Calculated properties

According to DFT (r2SCAN), WNb3C3 in R3m has a density of states within about 0.2 eV of the Fermi level of 0.355 states/eV per atom.
According to hybrid DFT (HSE06), InGa3Al2Sb6 in Cm has a lowest optical phonon at the zone centre (negative if imaginary) of 38.39 cm⁻¹.
At the DFT (r2SCAN) level, hexagonal CSi₃ in P6̄m2 (ε_biax = +0.75% in the (0001) plane) shows a strain normal to the (0001) plane of -0.231 %.
At the PET-MAD-S 1.6 (machine-learned potential) level, Ti3Rh2Pt in P4/mmm shows a volume of 15.0 Å³/atom.
According to DFT (PBEsol), orthorhombic Rh₂MgCaN₂ in Fmmm has a density of states within about 0.4 eV of the Fermi level of 0.400 states/eV per atom.
According to DFT (r2SCAN), BaTa2As2O11 in R-3m (+2.4% biaxial strain in the (11-20) plane, other dimensions held) has a lowest optical phonon at the zone centre (negative if imaginary) of -64.73 cm⁻¹, a mean electronic relative permittivity of 3.535 and a long-wavelength refractive index (mean over directions) of 1.880.
At the r2SCAN+SOC level, rhombohedral SrRaSe₂ in R3̄m shows a hole mass (harmonic mean over directions) of 0.465 m_e.
At the DFT (r2SCAN) level, fergusonite NbLuO₄ (ε = +2.4% along [100], all other strain components zero) shows a theoretical band gap of 4.18 eV.
According to DFT (PBEsol), orthorhombic ordered Hg₀.₂₅Cd₀.₇₅O in Pmmm has a highest zone-centre vibration of the computed cell of 409.9 cm⁻¹.
At the DFT (PBEsol) level, BaYSb in P4/nmm (remark: doubtful) shows a Drude plasma energy (along c) of 1.539 eV.
At the DFT (PBEsol) level, tetragonal Sr₂TeH₂ in I4/mmm (at the lattice parameters of Ca₂TeH₂) shows a theoretical smallest direct gap of 1.423 eV.
According to DFT (PBEsol), CaLaZnTaO6 in Cm has a density of 7.029 g/cm³, a mean distance to the nearest neighbour of 2.055 Å, a lattice constant a of 9.691 Å, a lattice constant b of 5.562 Å, a lattice constant c of 5.581 Å and a β of the conventional cell of 125.0 °.
Experiment gives InP (F-43m) a highest zone-centre phonon of 306.9 cm⁻¹ (zinc blende (B3), confocal micro-Raman). According to CHGNet 0.3.0 (machine-learned potential), zinc-blende InP in F-43m (remark: without LO-TO splitting) has a highest zone-center phonon of 192 cm-1.
According to SG4, orthorhombic RhCu₃ in Immm has a volume of 12.0 Å³/atom.
At the MACE-MPA-0 (machine-learned potential) level, InGaAl2P4 in Cm shows a formation energy of -0.46 eV/atom.
According to DFT (r2SCAN), monoclinic ordered LiSn₀.₅Ge₀.₅Se₂ in Cm has a volume of 25.1 Å³/atom.
At the HSE12 level, Ni2AgAl3 in P4/mmm shows a theoretical band gap of 0.00 eV.
According to rVV10, Ta4TeSe7 in P3m1 has a volume of 23.5 Å³/atom.
According to PET-MAD-S 1.6 (machine-learned potential), tetragonal SnCdNaKS₄ in I4̄ has a bulk modulus of 28 GPa.
According to DFT (r2SCAN), orthorhombic ordered Ba₀.₅Ca₀.₅VNiSb₂ in C222 has a density of 6.151 g/cm³, a mean distance to the nearest neighbour of 2.781 Å, a lattice constant a of 6.057 Å, a lattice constant b of 12.98 Å, a lattice constant c of 6.070 Å and a mean distance from Ba to its 20 nearest neighbours of 3.821 Å.
According to r2SCAN+D3(BJ)-ATM, A15 V3Si in Pm-3n (-3% uniaxial strain along [110]) has a density of states within about 0.2 eV of the Fermi level of 1.221 states/eV per atom, an energy relative to the unstrained cell of 3.364 meV/atom and a uniaxial stress, positive in tension of -4.567 GPa.
In experiments on BaO (Fm-3m), the cohesive energy is 983 kJ/mol (298 K, standard enthalpy of atomisation). According to AFQMC, rock-salt BaO in Fm-3m has a cohesive energy of 5.109 eV/atom.
According to hybrid DFT (HSE06), tetragonal ZnRuTi₂ in P4/mmm has an elastic Debye temperature of 481.8 K.
In the lab, unstrained SnZnCu2Se4 (I-42m) shows a volume of 22.93 Å³/atom (diffraction). According to DFT (PBEsol), stannite SnZnCu₂Se₄ (uniaxial strain ∥ [110]: -0.8%) has a volume of 22.6 Å³/atom.